First-principles data

FeCuN [P4/nmm] by HSE06 (remark: doubtful) -> shear modulus (VRH average) 66.62 GPa, Young's modulus (Voigt–Reuss–Hill average) 173.4 GPa, elastic tensor component C11 294.9 GPa, elastic tensor component C12 72.12 GPa, elastic tensor component C13 103.4 GPa, elastic tensor component C33 183.8 GPa
LiCa2NS [P4/mmm] by LDA (remark: without LO-TO splitting) -> ω_max(Γ) 707 1/cm
Rh2CuSi [Fm-3m] by PBEsol -> bulk resistivity at room temperature 5.8 μΩ cm
ZrReS2Te2 [P3m1] by r2SCAN+rVV10 -> heat of formation -0.65 eV atom⁻¹
Pb5SnS6 [P-3m1], same cell size and shape as Pb5SnSe6 by DD-r2SCANH -> calculated bandgap 1.07 eV
orthorhombic tridymite (SiO2) [C2221] by HSE06 -> calculated minimum vertical band gap 7.407 eV; vs experiment: SiO2 (P42/mnm): optical gap 8.75 eV (single crystal, 290 K, optical absorption threshold)
lanthanum vanadate (LaVO4) [P4/nbm], pressurized to 3 GPa by r2SCAN -> volume 13.1 Å³/atom; vs experiment: LaVO4 (P21/c) at ambient pressure: volume 13.91 Å³/atom (diffraction)
Ba2SrSc [P4mm] by r2SCAN -> in-plane ρλ product 30.74 10⁻¹⁶ Ω m²
CdPO2Cl [P21/m] by r2SCAN -> CBM effective mass 1.14 m₀
Pd [Fm-3m], -0.8% biaxial strain in the (110) plane by PBEsol -> λe-ph 0.330, electron mean free path (EMFP) at 300 K 7.844 nm
YRu2P2 [I4/mmm] by BLYP+U -> volume 16.7 Å³/atom
SrZn2Y [Fm-3m] by HSE06 -> volume 26.2 Å³/atom
Hg4SSe2Te [R3m] by PBEsol (remark: without LO-TO splitting) -> ω_max(Γ) 248 1/cm
La2CoGa [R3m] by HSE06 -> volume 25.9 Å³/atom
FeCu2In4 [I4/mmm] by r2SCAN+rVV10 (remark: not the ground state) -> calculated bandgap 0.00 eV
Cs2Te5 [C2/m], same cell size and shape as Rb2Te5 by HSE06 -> calculated bandgap 0.99 eV
SnSi3 [R-3m], (0001) biaxial strain, ε = +1.5% by PBEsol -> volume 23.9 Å³/atom
Cd3ZnSe4 [R3m], pressurized to 2 GPa by mBEEF -> calculated minimum vertical band gap 1.360 eV
W2Mo4RuAg [Pmmm] by PET-OMAD-S (machine-learned potential) -> lowest Γ-point phonon frequency excluding acoustic modes (imaginary reported as negative) 77.01 1/cm
SO2 [Aea2], at 3 GPa by HSE06+D3 -> longest S–neighbour distance in the first coordination sphere 1.423 Å, relative volume change -19.60 %
CaCuAl [P-62m] by PBEsol -> incompressibility 62 GPa
BaZnCu [P-6m2] by vdW-DF2 -> volume 29.6 Å³/atom
BaMg2In2 [I4/mmm], on the lattice of BaMg2Au2 by LDA -> lowest Γ-point phonon frequency excluding acoustic modes (imaginary reported as negative) 89.60 1/cm
tantalum tetrafluoride (TaF4) [Fmmm] by r2SCAN+rVV10 -> near-Fermi-level density of states (DOS, window half-width ≈ 0.4 eV) 0.460 states/eV per atom, largest normal-mode wavenumber at the simulation cell's Brillouin-zone center 640.8 1/cm
La2Cu2GeSi [P4mm], same cell size and shape as La2Ru2GeSi by r2SCAN -> bulk resistivity at room temperature 57.2 μΩ cm
AgAl3 [Cmcm] by PBEsol -> volume 16.3 Å³/atom
KNaAl2Si2 [P4mm] by PET-OMat-S (machine-learned potential) -> heat of formation -0.09 eV atom⁻¹
V3Pd2 [I4/mmm] by MACE-MPA-0 (machine-learned potential) -> volume 14.2 Å³/atom
Pb2Ge3Si3 [Pm] by PBEsol -> heat of formation 0.24 eV atom⁻¹
CsSbSTe [R3m] by r2SCAN+SOC -> hole conductivity effective mass (directional harmonic mean) 0.574 m₀
Sr9P5N [Cm] by r2SCAN (remark: doubtful: the cell and its end members may not have kept one structure) -> enthalpy of mixing ΔH_mix from the C2/m end members Sr3N2 and Sr3P2 45.41 meV/atom
lead antimonate (Pb2Sb2O7) [C2/m] by HSE06 -> volume 18.4 Å³/atom; vs experiment: Pb2Sb2O7 (Fd-3m): volume 12.78 Å³/atom (diffraction)